Ga2Se2Te (I41md, #109), +1.5% isotropic strain within the (001) plane / r²SCANh / calculated minimum direct band gap 2.704 eV
InGa7Te2Se6 (P3m1, #156), at 4 GPa / BEEF-vdW (remark: doubtful: the gap is so narrow that the bands may be crossed or inverted) / calculated minimum direct band gap 0.019 eV
ZrTi3S8 (R-3m) / HSE06+D3(BJ) / calculated minimum direct band gap 0.563 eV / directionally averaged hole effective mass (harmonic mean) 0.264 m₀ / polycrystalline shear modulus in the Voigt-Reuss-Hill approximation 25.02 GPa / Young's modulus E in the Hill approximation 64.16 GPa / elastic stiffness constant C11 162.4 GPa / elastic stiffness constant C12 32.24 GPa
Cs2KSnOF5 (I4mm), -2.4% uniaxial strain along [110] / LDA / calculated minimum direct band gap 2.836 eV
C10H8N2S2 (P21/c, #14) / r²SCAN+D4 / calculated minimum direct band gap 3.226 eV
sodium aurate (C2/m, #12) / HSE06 / calculated minimum direct band gap 3.375 eV
Cd2Hg3S2Se3 (Cm, #8), -3.6% biaxial strain in (100), no Poisson relaxation / HSE06 / calculated minimum direct band gap 0.730 eV
CdHg2ZnTe4 (R3m, #160) / HSE06 / calculated minimum direct band gap 0.681 eV
SrCa2NP (P4/mmm, #123) / LDA (VWN) / calculated minimum direct band gap 0.297 eV
MgGeN2 (R-3m), -0.5% uniaxial strain along [1-100] / PBEsol / calculated minimum direct band gap 2.843 eV [lab value: MgGeN2 (Pna21): band gap 4.28 eV (film, optical transmittance)]
Sn2Te3 (P1, #1), +0.5% isotropic strain within the (001) plane / HSE06 / calculated minimum direct band gap 1.020 eV / strain energy per atom 0.196 meV/atom / mean in-plane stress (negative in compression) 0.136 GPa
MgPb3Sn2S6 (P3m1, #156) / HSE06 / calculated minimum direct band gap 0.502 eV
ordered Mg0.5Zn0.5Se (P3m1, #156), +4.5% [0001] uniaxial strain / vdW-DF-C09 / calculated minimum direct band gap 1.581 eV
Ba2SnZr3O9 (P4/mmm), on the lattice of Pb2SnZr3O9 / PBEsol / calculated minimum direct band gap 3.179 eV
C34H20F4O2 (P-1, #2), at 4.5 GPa / r²SCAN+rVV10 / calculated minimum direct band gap 1.030 eV
ramsdellite TiO2 (Pnma), +2% biaxial strain in the (100) plane, other dimensions held / HSE06 / calculated minimum direct band gap 4.180 eV / strain energy per atom 8.168 meV/atom / mean in-plane stress (negative in compression) 5.468 GPa [lab value: unstrained TiO2 (anatase, I41/amd): smallest direct gap 3.5 eV]
MgHg4Zn2Te7 (Imm2, #44) / SG4 (remark: doubtful: the gap is so narrow that the bands may be crossed or inverted) / calculated minimum direct band gap 0.069 eV
Bi2Si2O7 (C2/m), +0.5% biaxial strain in the (001) plane / MN15-L / calculated minimum direct band gap 2.595 eV
C22H12S4 (P-1, #2), at 4 GPa / LDA / calculated minimum direct band gap 1.357 eV
La2YCu3O6 (C2/m, #12), +3% isotropic strain within the (001) plane / HSE06 / calculated minimum direct band gap 3.908 eV
Ca3MgMo4O16 (C2), +4.5% shear strain between [001] and [010] / HSEsol / calculated minimum direct band gap 4.310 eV
CuNbO3 (C2/m), +3% uniaxial strain along [100] / r2SCAN / calculated minimum direct band gap 1.268 eV [lab value: unstrained CuNbO3 (C2/m): smallest direct gap 2.09 eV (powder, diffuse reflectance)]
C16F8I2 (P21/c, #14), at 4 GPa / r²SCAN+D3(BJ) / calculated minimum direct band gap 2.101 eV
M-carbon (C) / GW (G₀W₀@PBE) / calculated minimum direct band gap 5.922 eV [lab value: C (diamond, Fd-3m): smallest direct gap 7.3 eV (298 K)]
SnS2O8 (C2/m, #12) / HSE06 / calculated minimum direct band gap 4.875 eV / median photon energy of the optical transitions 13.30 eV
potassium hexabromoplatinate(IV) (P4/mnc, #128) / r2SCAN / calculated minimum direct band gap 1.670 eV
C4Cl6 (C2/m) / vdW-DF3-opt1 / calculated minimum direct band gap 3.923 eV
lanthanum lutetium oxide (P2/c, #13) / HSE06 / calculated minimum direct band gap 5.431 eV [lab value: LaLuO3 (Pnma): optical gap 5.6 eV (at an unstated temperature, on a single crystal)]
ordered PbS0.2Te0.8 (R-3m, #166), +0.75% isotropic strain within the (11-20) plane / r2SCAN / calculated minimum direct band gap 0.979 eV
RbAuI4O12 (C2) / HSE06 / calculated minimum direct band gap 3.747 eV [lab value: band gap 2.5 eV]
InAl4PSb4 (I-4, #82) / GW (G₀W₀@HSE06) / calculated minimum direct band gap 2.159 eV
indium monoselenide, 2D sheet, uniaxial Δa/a0 = +1.6% at fixed transverse dimensions, with a the shortest lattice vector / GLLB-SC / calculated minimum direct band gap 2.511 eV